Calculated properties

DFT-PBE run on Ba3Y2Sc2O9 (space group #148) finished: formation energy = -3.21 eV atom⁻¹
r2SCAN+rVV10 run on silver diphosphide (space group #14) finished: K_0 = 78 GPa
r2SCANh run on zinc-blende cadmium sulphide finished: net spin moment = 0.00 μB per atom
r2SCAN+U run on CrTcF7 (space group #65) finished: largest local moment = 2.24 μ_B, net magnetization = 0.00 T, lowest energy among non-FM spin configurations, referenced to FM = -43 meV per magnetic atom
DFT-r2SCAN run on CaAu (space group #63) finished: crystal density = 7.81 g/cm³, energy above the lowest-energy combination of other phases = -43 meV atom⁻¹, cohesion energy = 3.60 eV atom⁻¹, DOS at the Fermi level = 0.63 per eV per atom
an optimally tuned hybrid (PBE-based, with a spin-orbit correction) run on β-silver orthovanadate finished: computed energy difference ΔE_g between the smallest direct and fundamental band gaps using the optimally tuned (OT) hybrid = 0.37 eV
DFT-r2SCAN run on InCr3S6 (space group #148) finished: net spin moment = 0.00 μB per atom
DFT-r2SCAN run on ScNiAl4 (space group #63) finished: K_0 = 107 GPa
DFT-PBE run on CuNbO3 (space group #12) finished: computed band-gap energy = 1.07 eV; vs lab value: band gap = 1.89 eV (powder, diffuse reflectance)
DFT-r2SCAN run on NiZn11Ga2 (space group #12) finished: formation energy = -0.02 eV atom⁻¹
r2SCAN+U run on rutile molybdenum dioxide (space group #136) finished: crystal density = 6.13 g/cm³, energy above the lowest-energy combination of other phases = -95 meV atom⁻¹, DOS at the Fermi level = 0.10 per eV per atom; vs lab value: MoO2 (P21/c): density = 6.47 g/cm³ (given as specific gravity)
DFT-r2SCAN run on Li5La2Ni2N4 (space group I4/mmm) finished: crystal density = 4.14 g/cm³, cohesion energy = 4.15 eV atom⁻¹, DOS at the Fermi level = 0.43 per eV per atom
r2SCAN+rVV10 run on Ba2PbTeO6 (space group #148) finished: computed band-gap energy = 2.45 eV
rev-vdW-DF2 run on H3Cl3O2 (space group Cm) finished: V/N = 17.2 Å³/atom
r2SCAN+rVV10 run on Ca3CCl2 (space group #71) finished: crystal density = 2.63 g/cm³, cohesion energy = 4.25 eV atom⁻¹
r2SCANh run on NdCrOS (space group #166) (remark: 4f levels left out) finished: computed minimum direct band gap = 1.33 eV